SnZnN₂ (No. 115) / DFT-HSE06 / theoretical min. direct gap 1.10 eV
Mo₂NbHg₂KTe₃Se₃ (No. 157) / DFT-HSE06 / theoretical min. direct gap 1.02 eV
CaB₂O₄-I / DFT-HSE06 / theoretical min. direct gap 7.31 eV
Bi₂GeS₄ (No. 166) / r2SCAN+D4 / theoretical min. direct gap 1.03 eV
PF3·2HF (P1) / DFT-HSE06 / theoretical min. direct gap 7.71 eV
V₂ZnMg₂O₈ (No. 64) / DFT-HSE06 / theoretical min. direct gap 4.97 eV / crystallographic density D_x 3.97 g/cm3 / formation energy with respect to competing phases 8 meV/atom
K2HgSnTe4 (I-4) / DFT-HSE06 / theoretical min. direct gap 1.48 eV
Li2Ti3Pd2AuInAl2 (P3m1) / B3LYP / theoretical min. direct gap 1.58 eV / theoretical band-gap energy (incl. SOC) 1.32 eV / crystallographic density D_x 6.76 g/cm3 / formation energy with respect to competing phases 33 meV/atom
ZnGaGeN3 (C2221) / DFT-HSE06 / theoretical min. direct gap 2.95 eV / theoretical band-gap energy (incl. SOC) 2.95 eV / crystallographic density D_x 6.10 g/cm3 / formation energy with respect to competing phases 16 meV/atom; vs measured: ZnGaGeN3 (alloy, P63mc): band gap = 3.03 eV (diffuse reflectance)
V₂SiO₅ (No. 2) / DFT-HSE06 / theoretical min. direct gap 3.04 eV
ordered PtSnSe₀.₅S₀.₅ (No. 4) / DFT-HSE06 / theoretical min. direct gap 1.04 eV
Cs3KPdPtC4 (Cm) / DFT-HSE06 / theoretical min. direct gap 2.21 eV / theoretical band-gap energy (incl. SOC) 2.01 eV